First-principles data

Formula	Space group	experiment	Theory	Result
rock-salt ThC	Fm-3m	-	PBEsol	volume 19 Å³ per atom
RuPdAs₄	Fdd2, No. 43	-	PBEsol	total magnetic moment per atom 0.0 Bohr magnetons per atom
SnSiO₄	P2/c, No. 13	-	HSE06	calculated minimum direct band gap 4.66 eV
KAuO₂ (potassium aurate)	Cmcm, No. 63	-	HSE06	electronic dielectric constant 3.21; lowest zone-center optical phonon frequency 84 1/cm; highest zone-centre vibrational frequency including the LO shift 701 1/cm
NiRhP	P6̄2m, No. 189	-	r2SCAN	average screening-induced shift of the nickel 2p3/2 level -0.06 eV
TlPb2Ta3O10	P4/mmm	-	r2SCAN	calculated minimum direct band gap 3.19 eV
CrB-type yttrium monosilicide	-	density 4.54 g/cm³ (BCr type)	r2SCAN	mass density 4.47 g cm⁻³; formation energy ΔEcp relative to the most competing phases -85 meV per atom; cohesive energy of the solid 5.29 eV atom⁻¹; DOS at EF 0.48 per eV per atom
Li₅BiO₅	C2/m, No. 12	-	r2SCAN	electron density-of-states effective mass 0.59 mₑ; m*e along the lightest axis 0.51 mₑ; m*e along the heaviest axis 0.83 mₑ; energy of the next band above the CBM at the same k-point, relative to the CBM 3.24 eV; valence-band DOS effective mass 2.43 mₑ; mh* along the lightest direction 0.61 mₑ
MgTiN₂	Pmmn, No. 59	-	HSE06	total magnetic moment per atom 0.0 Bohr magnetons per atom
LaV₃O₉	P2₁/m, No. 11	-	r2SCAN	mass density 4.19 g cm⁻³; formation energy ΔEcp relative to the most competing phases 14 meV per atom; cohesive energy of the solid 6.18 eV atom⁻¹
CaMgPd₂	Fm3̄m, No. 225	-	PBEsol	ΔHf -0.6 eV atom⁻¹
Ag2HgI4	P-42m	Ag2HgI4 (I-4): band gap 2.45 eV (nanostructure, diffuse reflectance)	HSE06	calculated minimum direct band gap 2.03 eV